Calculated properties

Sc3NSe3 (space group P-62m), C substitutional on N, 25% C doping by PBE+D3(BJ) -> DOS within ~0.4 eV of EF 0.167 states/eV per atom
Pb2ZrTiO6 (space group Amm2) by DFT-LDA -> calculated Eg (direct) 2.108 eV
Zr2TiSnN4Cl4 (space group Fmm2), sheet, 3 ML by PBE+D3(BJ) -> cleaving energy 0.25 J m⁻²
PbSiGe2(010) surface (space group Cm), slab thickness = 4.2 Å by GGA-PBE -> surface energy γ 0.55 J m⁻²
lautite (CuAsS) (space group Pnma), neutral Cu antisite on the S site, 24-atom supercell by r2SCAN meta-GGA -> average outward relaxation of the first-neighbor shell around the defect 0.149 Å, maximum displacement of a host atom from its unrelaxed position 0.268 Å
YSc2InN4(100) surface (space group I-4m2), slab thickness = 4.7 Å by GGA-PBE -> surface energy γ 0.85 J m⁻²
GeSiO4(100) surface (space group P-421m), slab thickness = 4.3 Å by GGA-PBEsol -> VBM depth below vacuum 8.68 eV
C, P substituting for C in a sheet, 1 in 32 by r2SCAN meta-GGA -> VBM depth below vacuum 4.62 eV
Sr2SnTiO6 (space group Fm-3m) by GGA-PBE -> calculated bandgap energy 3.13 eV
M'-YTaO4 (space group P2/c) by GGA-PBE -> volume 12.6 Å^3/atom [experiment: volume = 12.25 Å³/atom (diffraction)]
PbCdTe2 (space group R-3m) by PET-MAD-S 1.6 (machine-learned potential) -> C44 21.24 GPa
Pd3Li(111) surface (space group Pm-3m), slab thickness = 9.0 Å by GGA-PBE -> avg. NN distance rNN 2.715 Å, film thickness (nucleus to nucleus) 6.756 Å, closest atom–atom distance 2.703 Å
LaCu2InO4 (space group C2/m) by GGA-PBE -> bulk elastic modulus 105 GPa
NaLiMgMn3O8 (space group R3m) by GGA-PBE -> calculated bandgap energy 1.12 eV
TiNbN2 (space group I41/amd), neutral Nb antisite on the Ti site, 32-atom supercell by DFT-LDA -> DOS within ~0.4 eV of EF 0.471 states/eV per atom
Ru5Pt3 (space group P-6m2) by r2SCAN meta-GGA -> cell parameter a 2.726 Å, unit-cell edge length c 17.74 Å
β-Mg2Si(110) surface, slab thickness = 9.0 Å by GGA-PBE -> electron affinity 3.31 eV
In3GaAs2P2 (space group Amm2) by GGA-PBEsol -> Hill shear modulus 31.63 GPa, aggregate Young's modulus Y (VRH) 81.32 GPa, enthalpy of mixing ΔH_mix from the Amm2 end members In3GaP4 and In3GaAs4 5.919 meV atom⁻¹, ν_VRH 0.285, Vickers hardness HV from an empirical formula 4.776 GPa, vL (polycrystal) 4.534 km s⁻¹
SnBiSbTe4, neutral Te vacancy (next to 3 Sb and 3 Sn) in a sheet, 28-atom supercell by PBE+D3 -> VBM depth below vacuum 4.23 eV
PbGa2GeTe2 (space group C2/m) by rev-vdW-DF2 -> enthalpy of formation -0.09 eV per atom
Y2Sc2Si3 (space group P-6m2), Ge substitutional on Si (8-fold site), on 1 of 12 sublattice sites by GGA-PBEsol -> DOS within ~0.4 eV of EF 0.563 states/eV per atom
RuCoNiAl (space group F-43m), neutral Al vacancy, 32-atom supercell by GGA-PBEsol -> average outward relaxation of the first-neighbor shell around the defect -0.223 Å, maximum displacement of a host atom from its unrelaxed position 0.340 Å
Bi2Te3 (space group R-3m) by PBE+D3 (remark: doubtful: the gap is so narrow that the bands may be inverted) -> effective mass of electrons 0.09 m_e [experiment: electron mass = 0.58 m_e (tetradymite, density-of-states)]
ferroelectric LiNbO3 (space group R3c) by vdW-DF2 -> volume 11.4 Å^3/atom [experiment: volume = 10.62 Å³/atom (300 K, diffraction)]